Simulation summary

When ordered Ga₀.₈₇₅Al₀.₁₂₅P (space group F4̄3m) is calculated with DFT-r2SCAN, the static dielectric constant for point-charge screening is 11.1. We ran DFT-HSE06 on α-MnMoO4 (space group C2/m) and found that its computed smallest direct gap is 3.36 eV and its computed band gap with SOC is 3.34 eV. When AgSn3Te4 (space group P2/c) is calculated with r2SCAN+rVV10, the compression modulus is 52 GPa. When CdSb₂O₆ (space group P3̄1m) is calculated with DFT-HSE06, the computed smallest direct gap is 3.87 eV. When Nb₂CP (space group P6₃/mmc) is calculated with DFT-PBEsol, the net magnetization is 0.00 μ_B/atom. We ran r2SCAN+rVV10 on the (001) surface plane of LaZrRh (space group P4/nmm) and found that its surface energy per unit area is 1.11 J m⁻². When the (11-1) surface of K3TiS3 (space group C2/m) is calculated with DFT-r2SCAN, the ionization potential (IP) is 1.68 eV. When the (201) surface of PbIBr (space group Pnma) is calculated with r2SCAN+rVV10, the surface energy per unit area is 0.25 J m⁻². When NbSe₅ (space group Cmcm) is calculated with r2SCAN+rVV10, the net magnetization is 0.00 μ_B/atom. We ran r2SCAN+rVV10 on Ba2CaP2 (space group P21/c) and found that its static dielectric constant for point-charge screening is 16.8. When the (001) surface plane of stannite-type Cu₂HgGeTe₄ is calculated with r2SCAN+rVV10, the ionization potential (IP) is 4.78 eV. We ran r2SCAN+DMFT at 600 K with a fixed double counting, paramagnetic on Ti₅Te₈ (space group C2/m) (double counting: fixed, kelvin: 600) and found that its DMFT bandgap Eg in the PM phase is 0.0 eV, its effective mass enhancement from dynamical mean-field theory is 1.43, its γ per formula unit (DMFT) is 39.2 mJ/(mol K²), its largest long-time local moment (z component, paramagnetic DMFT) is 0.42 Bohr magnetons and its maximum instantaneous local moment along a single axis (DMFT) is 1.58 Bohr magnetons. When Tl2TeS4 (space group P21/c) is calculated with r2SCAN+rVV10, the net magnetization is 0.00 μ_B/atom. When the (001) surface plane of SrSmAlO₄ (space group Cmcm) is calculated with DFT-r2SCAN, the surface energy per unit area is 1.34 J m⁻². We ran DFT-HSE06 on BaSr3Hf4O12 (space group Pm) and found that its formation energy is -3.45 eV per atom. We ran the study of a defect (r2SCAN+rVV10, along one configuration coordinate) on P at the Te position in ordered Mg₀.₂₅Cd₀.₇₅Te (space group P4̄3m) and found that its defect luminescence FWHM at room temperature is 0.29 eV and its Huang–Rhys parameter S of the defect center is 10.9. We ran r2SCAN, harmonic on CsLaCdSe₃ (space group Cmcm) and found that its lowest zone-center optical phonon frequency from r2SCAN (imaginary modes shown as negative) is 30 cm-1, its r2SCAN maximum zone-center phonon frequency without the nonanalytic correction is 198 cm-1, its lowest r2SCAN phonon frequency at zone-boundary points q = G/2 (negative if imaginary) is 10 cm-1, its frequency of the most unstable phonon mode from r2SCAN (negative, or 0 if all modes are stable) is 0 cm-1, its highest phonon frequency calculated with r2SCAN is 208 cm-1 and its phonon DOS centroid (r2SCAN) is 104 cm-1. We ran r2SCAN+U on CuCoP₂O₇ (space group P1) and found that its atomic volume is 11.0 Å³ per atom. When it is measured, the volume is 10.79 Å³/atom (293 K, diffraction). We ran DFT-r2SCAN on Sc6Co5 (space group I4/mmm) and found that its weighted surface energy γ̄ (Wulff shape) is 1.492 J m⁻², its Wulff area fraction of the main facet family is 41 %, its equilibrium morphology flatness is 1.76, its elongation ratio of the Wulff shape is 1, its Wulff shape sphericity Ψ is 0.87 and its 5 nm particle formation energy is -0.069 eV per atom. When Ti₃GeC₂ (space group P6₃/mmc) is calculated with DFT-r2SCAN, the G is 137 GPa and the modulus of elasticity is 331 GPa. When Ti3GeC2 (P63/mmc) is measured, the shear modulus is 142 GPa (300 K, ultrasonic pulse echo) and the Young's modulus is 321 GPa (300 K, resonant ultrasound spectroscopy). We ran HSEsol on Ag₄PbZn₇In₄Te₁₆ (space group I4̄) and found that its computed band gap is 0.67 eV. We ran DFT-r2SCAN on CdGa₄Sb₄Se (space group R3m) and found that its atomic volume is 28.9 Å³ per atom. We ran DFT-r2SCAN on Cu₂MgSiSeS₃ (space group Pmn2₁) and found that its energy separation to the next conduction band at the CBM is 0.56 eV, its minimum energy spacing between the highest and second-highest valence bands near the band edge is 0.07 eV, its hole effective mass in the lightest direction is 0.63 m₀, its highest hole effective mass in any crystal direction is 8.20 m₀, its splitting between the spin-up and spin-down valence band maxima is 0.00 eV and its separation ΔE between the top valence band and the next lower band at the hole band edge is 0.36 eV. We ran DFT-r2SCAN on the (102̄) surface plane of MnFe₄Ga (space group P1̄) and found that its surface energy per unit area is 2.05 J m⁻².